Calculated properties

rev-vdW-DF2 predicts that Pm2SCl2 (R-3m) (remark: 4f levels left out) has a calculated band gap of 0.00 eV.
r²SCAN+rVV10 gives AuSb (P6_3/mmc, hexagonal) a bulk modulus of 101 GPa.
DFT-r2SCAN predicts that the (11-21) surface of Ti2Ge (P-62m) (remark: on the second side of (11−21), nearest to Ti) has a barrier to splitting adsorbed H2O in r2SCAN of 0.21 eV, an energy of H2O's fragments side by side in r2SCAN of -3.72 eV and a transition-state energy for splitting H2O in r2SCAN of -1.017 eV.
DFT-r2SCAN predicts that Hf3Pd5 (P4/mmm, tetragonal) has a volume of 17.2 Å³ per atom.
DFT-HSE06 predicts that orthorhombic gadolinium indate has a calculated band gap of 4.23 eV.
RPA, on RPBE's structures gives a GaLa2Rh3(10-11) slab (R-3m, rhombohedral) an adsorption energy of CO in the RPA of -2.01 eV.
DFT-r2SCAN predicts that PtSn2 (Pnnm, orthorhombic) has a net moment of 0.00 μB per atom.
r²SCAN+U gives Mn13Al4Ge2Sb2O28 (C2/m) a volume of 11.9 Å³ per atom.
DFT-HSE06 gives Ca24CrO36Ru5 (P-3, trigonal) a calculated band gap of 0.00 eV.
DFT-r2SCAN gives Al2O6Se (P4_2/mnm, tetragonal) a density of 4.76 g/cm³, an energy above competing phases of 27 meV/atom and a cohesive energy of 5.05 eV/atom.
DFT-HSE06 gives La7Cu16ScO32 (C2) a calculated band gap of 2.09 eV.
DFT-HSE06 gives Sc2GeTe4 (C2/m) a calculated least direct gap of 1.56 eV, a calculated band gap with spin-orbit coupling of 1.23 eV, a density of 5.36 g/cm³ and an energy above competing phases of 43 meV/atom.
DFT-HSE06 gives Li3Mg5PbBi3 (R3m) a calculated band gap of 0.60 eV.
DFT-PBEsol gives Li2PdAl (F-43m) a volume of 13.7 Å³ per atom. As measured, it has a volume of 13.72 Å³/atom (diffraction).
DFT-r2SCAN predicts that a HoPdSn(11-21) slab (P-62m, hexagonal) has a surface energy of 1.11 J/m².
DFT-HSE06 predicts that As2Ca2Mg2O (I4/mmm, tetragonal) has a net moment of 0.00 μB per atom.
DFT-r2SCAN gives Ba3O15Ta5 (P4/mbm, tetragonal) (remark: with most of the surface rearranged) an elongation of the equilibrium shape of 1, a flatness of the equilibrium shape of 1.2, a mean surface energy of the equilibrium shape of 1.144 J/m², a formation energy of a 5 nm particle of -3.135 eV per atom and a sphericity of the equilibrium shape of 0.91.
DFT-r2SCAN predicts that a Nb2O6SrTi2(101) slab (P4/mmm, tetragonal) has a surface energy of 1.57 J/m².
DFT-r2SCAN gives a NiSi2Ta2(311) slab (C2/m, monoclinic) (ISPIN = 1) a surface energy of 2.54 J/m².
r²SCAN+rVV10 predicts that Ba4CeO6 (R-3c, rhombohedral) has a volume of 19.0 Å³ per atom.
DFT-r2SCAN predicts that Ga2SrTe4 (Cccm, orthorhombic) has a bulk modulus of 26 GPa.
r²SCAN+U predicts that F6Mn2Pb (Pnma, orthorhombic) has a density of 5.40 g/cm³ and an energy above competing phases of 3 meV/atom.
DD-RSH-CAM predicts that BiS3Sm (Pnma, orthorhombic) (remark: 4f levels left out) has a calculated excess of the least direct gap over the band gap by DD-RSH-CAM of 0.00 eV.
r²SCAN+rVV10 gives Br2Nb (C2/m, monoclinic) a calculated band gap of 0.76 eV.